{"compound": "rock-salt zinc monoxide", "method": "SevenNet-l3i5 (machine-learned potential)", "formation energy [eV atom⁻¹]": -1.30, "observed": "ZnO (zincite, P63mc): formation enthalpy = -348.3 kJ/mol (298 K)"}
{"compound": "YVO3", "space_group": "#221", "method": "PBEsol", "formation energy [eV atom⁻¹]": -2.82}
{"compound": "LaSi2TaO8", "space_group": "I-4m2", "method": "PBE", "formation energy [eV atom⁻¹]": -2.77}
{"compound": "MoWSe4", "space_group": "#187", "method": "PBE+D3(BJ)", "V/N [Å3/atom]": 19.8}
{"compound": "cadmium(II) telluride", "system": "uniaxial strain ε = -1% along [111]", "method": "PBEsol", "V/N [Å3/atom]": 34.1, "observed": "unstrained CdTe (F-43m): volume = 34.01 Å³/atom (diffraction)"}
{"compound": "cubic CsPbF3", "space_group": "Pm-3m", "system": "at 2 GPa", "method": "PBE+D3(BJ)", "calculated bandgap [eV]": 2.59}
{"compound": "Ta5Ge3", "space_group": "#140", "method": "rSCAN", "average DOS within approximately ±0.4 eV of the Fermi level [states/eV per atom]": 0.362}
{"compound": "Sr2HfTiO6", "space_group": "Amm2", "system": "+1% biaxial strain in the (001) plane", "method": "PBEsol", "cell parameter a [Å]": 7.999, "cell length b [Å]": 5.752, "unit cell dimension c [Å]": 5.694, "calculated density [g/cm^3]": 6.307, "average nearest-neighbour interatomic distance [Å]": 2.079, "minimum first-shell distance around Ti [Å]": 1.866}
{"compound": "RuCu", "space_group": "P-6m2", "system": "on the lattice of CoCu", "method": "PBE", "average DOS within approximately ±0.2 eV of the Fermi level [states/eV per atom]": 1.035, "average band velocity magnitude at EF [10⁵ m/s]": 4.353}
{"compound": "CsMn3As5O19", "space_group": "#8", "method": "PBE+U", "cell parameter a [Å]": 9.495, "cell length b [Å]": 14.71, "unit cell dimension c [Å]": 6.452, "conventional unit-cell parameter β [deg]": 103.3}
{"compound": "δ-AuSn", "system": "biaxial ε∥ = -1.5%, (11-20) plane", "method": "PBEsol", "remark": "without LO-TO splitting", "highest Γ-point phonon frequency [cm-1]": 178}
{"compound": "Ba3ZrTi2O9", "space_group": "Cmm2", "system": "-0.8% biaxial strain in the (100) plane", "method": "r2SCAN", "calculated bandgap [eV]": 2.62}
{"compound": "Ni3Sn2Sb2", "space_group": "C2/m", "method": "PBE", "average DOS within approximately ±0.2 eV of the Fermi level [states/eV per atom]": 0.437}
{"compound": "W2SeTe3", "space_group": "#156", "method": "optB88-vdW", "calculated bandgap [eV]": 0.63}
{"compound": "GaInZr2N4", "space_group": "#65", "system": "at the lattice parameters of ScInZr2N4", "method": "PBEsol", "average DOS within approximately ±0.2 eV of the Fermi level [states/eV per atom]": 0.256}
{"compound": "lead(II) zirconate", "space_group": "#99", "method": "PBE", "calculated Eg (direct) [eV]": 2.603}
{"compound": "In2Al5P2As5", "space_group": "#160", "system": "at the lattice parameters of Ga2Al5P2As5", "method": "PBE", "average nearest-neighbour interatomic distance [Å]": 2.417, "⟨d⟩ from the In site to its 4 NNs [Å]": 2.557}
{"compound": "Sc4GaN5", "space_group": "#12", "system": "biaxial ε∥ = -2%, (100) plane", "method": "PET-OMat-S (machine-learned potential)", "E_strain [meV per atom]": 11.80, "mean in-plane stress σ∥ (positive = tensile) [GPa]": -8.746}
{"compound": "2H-molybdenum(IV) telluride", "space_group": "#194", "system": "biaxial ε∥ = +1%, (0001) plane", "method": "GW (G₀W₀@LDA)", "calculated Eg (direct) [eV]": 1.273, "observed": "unstrained MoTe2 (P63/mmc): smallest direct gap = 1.06 eV (spectroscopic ellipsometry)"}
{"compound": "RuNiCl6", "system": "two-dimensional crystal, biaxially strained in plane by +1%", "method": "PBEsol", "valence band maximum below the vacuum level [eV]": 6.31}
{"compound": "K6SbPTe8", "space_group": "#38", "method": "PBE", "electron effective mass m* [m_e]": 0.55}
{"compound": "SrPbTi2O6", "space_group": "#123", "system": "biaxial ε∥ = -3%, (001) plane", "method": "HSE06", "calculated Eg (direct) [eV]": 3.115}
{"compound": "CuIn4", "space_group": "#139", "system": "+3% [100] uniaxial strain, lateral dimensions fixed", "method": "r2SCAN", "average DOS within approximately ±0.2 eV of the Fermi level [states/eV per atom]": 0.388}
{"compound": "SnO2", "space_group": "P42/mnm", "system": "on the lattice of RuO2", "method": "HSE06", "calculated bandgap [eV]": 4.46, "observed": "unstrained SnO2 (rutile, P42/mnm): band gap = 3.5 eV"}